In3Ga3WO12 (indium gallium tungsten oxide) (R3, no. 146), neutral gallium antisite on the indium site, 38-atom supercell | HSE06 | mean radial displacement of the defect's first coordination shell (positive outward): -0.065 angstrom | largest atomic shift in the host crystal: 0.526 angstrom
Ga3VO7 (gallium vanadium oxide) (R3m, no. 160), titanium dopant on a gallium site, 1/9 substitution | HSE06 | calculated energy separation between the highest filled and lowest empty states: 2.657 eV | total spin moment m_s of the cell: 1 μ_B | maximum site-projected spin moment: 0.925 μ_B
intermetallic V3W3Mo2 (Immm, no. 71), (010)-oriented surface, 4.4 Å thick film | PBEsol | work function φ: 4.71 eV
intermetallic YPd6Ga4 (P-6m2, no. 187), neutral yttrium antisite on the palladium site (4-fold site), 33-atom supercell | HSE12 | near-Fermi-level density of states (DOS, window half-width ≈ 0.4 eV): 0.288 states/eV per atom
BrLaO (P4/nmm, no. 129) | HSE06 (remark: doubtful: it relaxed to a cell whose proportions differ from the given one's by over 8%) | volume per atom: 23.4 Å3/atom; vs measured: volume = 21.31 Å³/atom (diffraction)
Ba2CaS3 (barium calcium sulfide) (Immm, no. 71), (100)-oriented surface, 6.4 Å thick film | r²SCAN | E_vac − E_CBM: 2.11 eV
intermetallic InSnBi (F-43m, no. 216), (110)-oriented surface, 7.8 Å thick film | r²SCAN | work function φ: 4.22 eV
AuAgCuIn3 (C2/m) | HSE06 | near-Fermi-level density of states (DOS, window half-width ≈ 0.4 eV): 0.288 states/eV per atom
SnGe5 (tin germanide) (P2_1/m, no. 11), gallium dopant on a tin site, 1/8 substitution | EV93 | near-Fermi-level density of states (DOS, window half-width ≈ 0.4 eV): 0.110 states/eV per atom
InGaAl2P4 (Amm2), neutral Al vacancy, 32-atom cell | HSE06 | calculated widest gap in the density of states around E_F: 0.621 eV | calculated energy separation between the highest filled and lowest empty states: 0.621 eV | total spin moment m_s of the cell: 1 μ_B | maximum site-projected spin moment: 0.203 μ_B
intermetallic Fe3RuAl12 (Amm2, no. 38) | PBEsol | formation enthalpy: -0.37 eV per atom
Sb6Se2Te7 (Cm, no. 8), neutral antimony-site vacancy (site 3 of 6), 45-atom simulation cell, with respect to the elemental phases | PET-OMAD-S (machine-learned potential) (remark: doubtful: it includes the strain energy of another functional's geometry) | ΔE_f: 1.40 eV
Pd3Ag (Pm-3m), (111) surface, 9.0 Å film | HSE06 | near-Fermi-level density of states (DOS, window half-width ≈ 0.2 eV): 0.711 states/eV per atom
CV2 (P-3m1), Re substituting for V, 1 in 18 | r²SCAN+SOC | substitutional energy: 0.57 eV
intermetallic Nb2V3Al (R-3m, no. 166), neutral aluminum antisite on the niobium site, 24-atom supercell | r²SCAN | mean radial displacement of the defect's first coordination shell (positive outward): 0.026 angstrom | largest atomic shift in the host crystal: 0.063 angstrom
Ca2Bi2O7 (calcium bismuth oxide) (Imma, no. 74), arsenic dopant on a bismuth site (site 1 of 2), 1/8 substitution | HSE06 (remark: doubtful: it includes the strain energy of another functional's geometry) | substitutional energy: -1.45 eV